| compound | space group | case | method | remark | result | measured |
|---|---|---|---|---|---|---|
| La2Ag2Cu | #12 | - | r2SCAN+SOC | doubtful: it includes the strain energy of another functional's geometry | formation energy per atom -0.24 eV atom⁻¹ | - |
| MoVS2Se2 | #187 | - | HSE06+D3(BJ) | - | formation energy per atom -0.94 eV atom⁻¹ | - |
| CaAu4Sn | F-43m | - | HSE06 | - | electronic density of states near the Fermi level (within about 0.2 eV) 0.158 states/eV per atom | - |
| BaRhWO6 | #149 | - | r2SCAN | - | crystallographic density Dx 6.307 g/cm³; nearest-neighbor distance averaged over all atoms 2.022 Å; length of lattice vector a 5.278 Å; unit cell dimension c 5.675 Å; mean distance d_avg of the 6 nearest atoms from the W site 1.930 Å | - |
| Ir3Ni2Cu | #156 | - | MACE-MPA-0 (machine-learned potential) | - | mean atomic volume 13.1 A^3/atom | - |
| ordered AuTe0.5S0.5 | #36 | - | PBEsol | without LO-TO splitting | highest Γ-point phonon frequency 272 cm^-1 | - |
| Ba2Ir2Al7Cd | #10 | - | r2SCAN | - | crystallographic density Dx 5.936 g/cm³; nearest-neighbor distance averaged over all atoms 2.687 Å; length of lattice vector a 7.914 Å; unit cell dimension b 4.139 Å; unit cell dimension c 8.224 Å; lattice angle β of the conventional cell 94.14 degrees | - |
| Te2SeSO8 | #8 | - | r2SCAN | - | average electron effective mass 0.57 m₀ | - |
| Ga7P5As2 | #119 | - | PBEsol | - | hole conductivity effective mass (directional harmonic mean) 0.189 m₀ | - |
| Sc2Ti2CdSb | #107 | - | r2SCAN | - | mean atomic volume 21.5 A^3/atom | - |
| Mn2Ga5 | P4/mbm | +1.2% biaxial strain in the (110) plane | MACE-MPA-0 (machine-learned potential) | - | mean atomic volume 15.3 A^3/atom | unstrained Mn2Ga5 (P4/mbm): volume = 15.19 Å³/atom (293 K, diffraction) |
| Ba2ZnUO6 | Fm-3m | - | mTASK | doubtful | hole conductivity effective mass (directional harmonic mean) 1.236 m₀ | - |
| MnBeSe2 | #115 | parallel spin alignment | HSE06 | - | maximum local spin moment 4.466 Bohr magnetons | - |
| MnAu2Sn | #225 | ε_[111] = -0.75%, uniaxial | PBEsol | - | calculated electronic band gap 0.00 eV | - |
| Fe2CoPdNi4 | #123 | - | PBEsol | - | electronic density of states near the Fermi level (within about 0.2 eV) 0.797 states/eV per atom; DOS spin polarization near EF -61.76 %; maximum local spin moment 2.962 Bohr magnetons; E_MCA (positive: easy axis, negative: easy plane) 0.017 meV per atom; K_MCA (> 0 for an easy axis) 0.248 MJ/m³; element-resolved orbital moment for the most magnetic element 0.058 Bohr magnetons | - |
| Cs8SeSTe2 | #10 | at the lattice parameters of Rb8SeSTe2 | PBEsol | - | calculated electronic band gap 2.01 eV | - |
| TaFe4Au | #216 | - | vdW-DF-C09 | doubtful: it includes the strain energy of another functional's geometry | formation energy per atom -0.14 eV atom⁻¹ | - |
| Y2CoPd3 | #166 | - | MACE-MPA-0 (machine-learned potential) | - | G_VRH 43.22 GPa; Young's modulus E in the Hill approximation 114.6 GPa; elastic modulus C11 168.2 GPa; elastic modulus C12 78.07 GPa; elastic modulus C13 73.76 GPa; elastic modulus C33 200.7 GPa | - |
| VNi | #123 | - | PBEsol | without LO-TO splitting | highest Γ-point phonon frequency 286 cm^-1 | - |
| ScHfIn | #129 | - | PBEsol | - | electronic density of states near the Fermi level (within about 0.2 eV) 0.833 states/eV per atom | - |
| Ta8Re | I4/mmm | - | PBEsol | - | elastic modulus C33 331.0 GPa; elastic modulus C44 76.48 GPa; Voigt-Reuss-Hill Poisson ratio ν_VRH 0.346; aggregate compressional wave velocity VP 4.327 km s⁻¹; transverse elastic wave velocity in the polycrystal 2.102 km s⁻¹; Debye temperature ΘD from the average sound velocity 272.3 K | - |
| NaLuCo4O8 | #216 | - | rSCAN | doubtful | hole conductivity effective mass (directional harmonic mean) 6.080 m₀ | - |
| CoNiFeCu | #25 | biaxially strained by +3% in the (001) plane, cell otherwise fixed | r2SCAN | - | net magnetization 1.35 μB per atom | - |
| Cu4AlInS6 | #8 | ε_[001] = +2%, uniaxial | HSE06 | - | electronic density of states near the Fermi level (within about 0.4 eV) 0.410 states/eV per atom; elastic strain energy 1.653 meV per atom; uniaxial normal stress (compression negative) 1.447 GPa | - |